## paraelectric SbSI (Pnma), +1.2% uniaxial strain along [010]
rev-vdW-DF2 results
mean electron effective mass: 0.33 m_e

## InO6Sr2Ta (No. 12)
HSE06@PBE results
calculated smallest direct gap: 5.586 eV
expt.: InO6Sr2Ta (P21/c): band gap = 3.84 eV (powder, diffuse reflectance)

## Ge5Se2SnTe4 (No. 8), +2% [001] uniaxial strain, lateral dimensions fixed
PBE results
calculated smallest direct gap: 0.547 eV

## CdMg2O6Zn3 (No. 156), (11-20) in-plane biaxial strain of +2.4%
PBE+U results
hole mass (harmonic mean over directions): 1.205 m_e

## MgO8Sn6Zn, free-standing 2D crystal, biaxial in-plane strain ε = +4%
HSE06 results
remark: doubtful
ionization energy: 5.31 eV

## Hf3O8Sn (No. 42)
PBE results
hole mass (harmonic mean over directions): 1.485 m_e

## LuSe2Tl (No. 166)
PBEsol results
calculated smallest direct gap: 1.612 eV

## Fe3Co2Ni (P4/mmm), +3% biaxial strain in the (001) plane
PBEsol results
net magnetic moment: 2.06 μB/atom

## HfO8Zr3 (No. 38), (001) in-plane biaxial strain of -1%
r2SCAN results
remark: doubtful
hole mass (harmonic mean over directions): 1.268 m_e

## As, free-standing 2D crystal, uniaxially strained in-plane by +3%, normal to a shortest lattice vector, remaining dimensions unchanged
revTPSS results
remark: doubtful
mean electron effective mass: 0.40 m_e

## As3In4P (No. 35), (100) in-plane biaxial strain of +3.6%
r2SCAN+D3(BJ)-ATM results
energy relative to the unstrained cell: 25.45 meV/atom
mean in-plane stress, positive in tension: 3.923 GPa

## TiSiO4 (Cmmm)
PBEsol results
bulk modulus: 257 GPa

## Al2Ga2InP5 (No. 160), (11-20) in-plane biaxial strain of -3%
PBE results
mean electron effective mass: 0.38 m_e

## AsSnTb (No. 187)
PBEsol results
net magnetic moment: 1.91 μB/atom

## BaO6Ru2Sr (No. 38)
PBE results
longest distance from O to its first shell of neighbours: 2.071 Å

## HfSSe (C2/m), +1.2% shear strain between [010] and [100]
GW (G0W0@PBE) results
calculated smallest direct gap: 1.115 eV

## B2CoMn (No. 31)
PBE results
density: 6.994 g/cm³
mean distance to the nearest neighbour: 1.968 Å
lattice constant a: 3.021 Å
lattice constant b: 5.308 Å
lattice constant c: 4.011 Å
mean distance from the Mn site to its 7 nearest neighbours: 2.172 Å

## CdCo4O5 (No. 8)
PBEsol results
largest spin moment on one atom: 2.229 μB

## BaHfMgO6Zr (No. 47)
PBE0 results
calculated smallest direct gap: 4.174 eV

## Y3Sc2Ga3N8 (Cm)
PBEsol results
volume: 12.5 Å³/atom

## Co3Ni3Sn4TeS3 (Cm)
r2SCAN results
calculated band gap: 0.00 eV

## Cs3As (Fm-3m)
PBE results
calculated smallest direct gap: 0.916 eV

## AlAsInSb (No. 156)
PBEsol results
lattice constant a: 4.322 Å
lattice constant c: 7.091 Å
density: 4.899 g/cm³
mean distance to the nearest neighbour: 2.561 Å

## Br7ClTaY (No. 1), (100) in-plane biaxial strain of +1.2%
PET-OMat-S+D3(BJ) (machine-learned potential) results
energy relative to the unstrained cell: 0.591 meV/atom
mean in-plane stress, positive in tension: 0.229 GPa